Simulation summary

tetragonal TaTi (space group P4/nmm, No. 129), (2+2) SL; PET-MAD-S 1.6 (machine-learned potential); mean atomic volume 18 Å3/atom
SrCuSi2 (space group Cmcm); r²SCAN; E<sub>form</sub> -0.4 eV per atom
tetragonal CaPt<sub>2</sub>Sb<sub>2</sub> (space group P4/nmm, No. 129); r²SCAN; mean atomic volume 23 Å3/atom
rhombohedral Lu<sub>4</sub>Sb<sub>2</sub>BiAs (space group R-3m, No. 166), (1+1) SL; r²SCAN; E<sub>form</sub> -1.2 eV per atom
tetragonal zinc gallium selenide (ZnGa<sub>2</sub>Se<sub>4</sub>) (space group P-42m, No. 111); HLE17 (remark: doubtful); m<sub>h</sub>* (harmonic average over directions) 0.496 m0
rhombohedral Ga<sub>2</sub>GeTe (space group R-3m, No. 166); r²SCAN; N(E) within ~0.4 eV of E<sub>F</sub> 0.450 states/eV per atom
monoclinic ZrNb<sub>2</sub>MoS<sub>8</sub> (space group Cm, No. 8); r2SCAN+D3(BJ); average distance between Nb and its 6 nearest neighbours 2.470 Å
tetragonal Cd<sub>2</sub>OTe (space group I-42d, No. 122); optB86b-vdW; N(E) within ~0.4 eV of E<sub>F</sub> 0.211 states/eV per atom
tetragonal ScZrN<sub>2</sub> (space group P4/mmm, No. 123); r2SCAN-L; N(E) within ~0.4 eV of E<sub>F</sub> 0.232 states/eV per atom
chalcopyrite zinc silicon arsenide; GGA-PBEsol; m<sub>h</sub>* (harmonic average over directions) 0.152 m0
LaYIr2Zn (space group Pmmm), 1 + 1 superlattice; r²SCAN; mean atomic volume 21 Å3/atom
ZrNbC (space group P3m1), 1 + 1 superlattice; GGA-PBEsol; N(E) within ~0.4 eV of E<sub>F</sub> 0.789 states/eV per atom
tetragonal Ir<sub>2</sub>Co<sub>3</sub> (space group I4/mmm, No. 139); PET-OMat-S (machine-learned potential); bulk modulus B 195 GPa
tetragonal TaMnNi<sub>2</sub> (space group I4/mmm, No. 139); PET-OMat-S (machine-learned potential); E<sub>form</sub> -0.2 eV per atom
cubic Ti<sub>3</sub>Sn (space group Pm-3m, No. 221); TM (remark: doubtful: it includes the strain energy of another functional's geometry); E<sub>form</sub> -0.4 eV per atom
monoclinic TaSeS (space group Cm, No. 8); HSE06+D3(BJ); E<sub>form</sub> -1.1 eV per atom
monoclinic BaPt<sub>2</sub>BiSb (space group P2<sub>1</sub>/m, No. 11); mBEEF (remark: doubtful: it includes the strain energy of another functional's geometry); E<sub>form</sub> -0.9 eV per atom
monoclinic CaCuAuSn<sub>2</sub> (space group P2/m, No. 10), (1+1) SL; optPBE-vdW; N(E) within ~0.4 eV of E<sub>F</sub> 0.384 states/eV per atom
orthorhombic LaSO (space group Cmce, No. 64); GGA-PBEsol; mean atomic volume 19 Å3/atom; vs expt.: volume = 19.43 Å³/atom (diffraction)
rhombohedral NbWB<sub>4</sub> (space group R-3m, No. 166), (2+2) SL; r²SCAN; N(E) within ~0.4 eV of E<sub>F</sub> 0.247 states/eV per atom
NiAs-type scandium monotelluride; SCAN; mean atomic volume 26 Å3/atom
trigonal Hf<sub>4</sub>Os<sub>2</sub>Al<sub>3</sub>In<sub>3</sub> (space group P-3m1, No. 164), (2+2) SL; MS0; mean atomic volume 18 Å3/atom
orthorhombic Rb<sub>2</sub>AgAuC<sub>4</sub> (space group Pmmm, No. 47), (1+1) SL; HSE; E<sub>form</sub> 0.3 eV per atom
TaNi (space group Pmma); GGA-PBEsol; N(E) within ~0.4 eV of E<sub>F</sub> 0.961 states/eV per atom; maximum phonon frequency at Γ (simulation cell) 226.7 cm^-1
orthorhombic Al<sub>4</sub>N<sub>2</sub>PAs (space group Amm2, No. 38); r²SCAN; crystal density 3.309 g cm⁻³; mean nearest-neighbour distance 2.069 Å; cell length a 3.489 Å; b 7.036 Å; cell length c 9.887 Å; average distance between Al and its 2 nearest neighbours 1.990 Å
monoclinic Fe<sub>2</sub>Co<sub>2</sub>Ni<sub>3</sub>Pd<sub>3</sub> (space group Pm, No. 6), (1+1) SL; TM (remark: doubtful: it includes the strain energy of another functional's geometry); E<sub>form</sub> 0.0 eV per atom
CdI2-type zirconium ditelluride; HSEsol; computed electronic band gap 0.0 eV
cubic indium monosulfide (InS) (space group Fm-3m, No. 225); DFT-LDA; N(E) within ~0.4 eV of E<sub>F</sub> 0.445 states/eV per atom
Ti4Ni3Pt3 (space group C2/m), 2 + 2 superlattice; MACE-MPA-0 (machine-learned potential); arithmetic mean of the Voigt and Reuss shear moduli 51.81 GPa; Young's modulus E in the Hill approximation 139.2 GPa; VRH Poisson's ratio 0.343; polycrystalline longitudinal elastic wave velocity v<sub>l</sub> 4.460 km s⁻¹; S-wave velocity of the polycrystalline material 2.181 km s⁻¹; elastic Debye temperature θ<sub>D</sub> 298.9 K
tetragonal Hf<sub>2</sub>SiGeO<sub>8</sub> (space group I-4m2, No. 119), (1+1) SL; MACE-MPA-0 (machine-learned potential); E<sub>form</sub> -3.1 eV per atom
YSiGe (space group P6/mmm), 3 + 3 superlattice; mBEEF; computed electronic band gap 0.0 eV
InSb2Te4, sheet, two layers, turned 180°, Te over a deeper Te; r2SCAN+D3(BJ); cell length a 4.288 Å; mean nearest-neighbour distance 3.029 Å; thickness d from the bottommost to the topmost atom 24.95 Å; center-to-center interlayer distance 13.95 Å